Crystal; Symmetry; Theory; Result; observed
TiOBr; Pmmn; r2SCAN+D3; volume 18.6 Å³ per atom; volume 18.77 Å³/atom (diffraction)
BaCuSeF; P4/nmm; r2SCANh; theoretical least direct gap 2.44 eV; band gap 3.0 eV (optical measurement)